Computed values

As measured, BNbO4 (I41/amd) has a volume of 8.81 Å³/atom (diffraction). With DFT (r2SCAN), we obtain for zircon-type BNbO$_4$ an average volume per atom of 9.1 Å³ per atom.

Calculations on Pt$_3$Au intermetallic (space group Pm-3m) with DFT-PBE yield an average volume per atom of 16.1 Å³ per atom.